Computed values

formula	symmetry	system	theory	calculated band-gap energy [eV]	lab value
Ga$_{4}$Cu$_{2}$YCa	Amm2, no. 38	-	r2SCAN+SOC	0.00	-
fluorite neptunium dioxide	-	(110) face, 7.5 Å film	HSE06	2.31	NpO2 (Fm-3m): optical gap = 2.85 eV (give or take 0.1, at room temperature, by optical absorption, on an epitaxial film)